DFT results

In experiments on Sr2NiTeO6 (monoclinic distorted perovskite, C2/m), the density is 6.15 g/cm³ (X-ray density, X-ray diffraction). Calculations on Sr2NiTeO6 (I4/m) with PBEsol (remark: not the ground state) yield a lattice constant a of 5.507 Å, a lattice constant c of 8.065 Å, a density of 6.212 g/cm³ and a mean distance to the nearest neighbour of 2.074 Å. In experiments on unstrained ZnSe (F-43m), the density is 5.27 g/cm³ (Irtran 4). With PBE+D3(BJ), we obtain for ZnSe (P4/nmm) (-1.5% biaxial strain in the (001) plane) a lattice constant a of 4.011 Å, a lattice constant c of 5.312 Å, a density of 5.609 g/cm³, a mean distance to the nearest neighbour of 2.511 Å, a shortest distance from Zn to its first shell of neighbours of 2.511 Å and a longest distance from Zn to its first shell of neighbours of 2.511 Å. Calculations on monoclinic Ga2Al2GeO8 (C2/m, #12) (-0.5% uniaxial strain along [010]) with HSE06@PBE yield a computed smallest direct gap of 4.946 eV. With HSE06@PBE, we obtain for CuAu-ordered Ga0.5Al0.5N a computed band gap of 3.94 eV. With PBE, we obtain for orthorhombic Dy2Co2In3 (Pnma, #62) a lattice constant a of 18.12 Å, a lattice constant b of 4.283 Å and a lattice constant c of 7.428 Å. Experiment gives GaSe (P-6m2) a volume of 24.14 Å³/atom (diffraction). With LDA, we obtain for hexagonal GaSe (P63/mmc, #194) a volume of 19.7 Å³ per atom. Calculations on rhombohedral NaBiTe2 (R-3m, #166) with PBEsol yield a volume of 32.1 Å³ per atom. Calculations on tetragonal CaSnCl4 (P4/nmm, #129) with rev-vdW-DF2 yield a hole mass (harmonic mean over directions) of 1.520 m_e.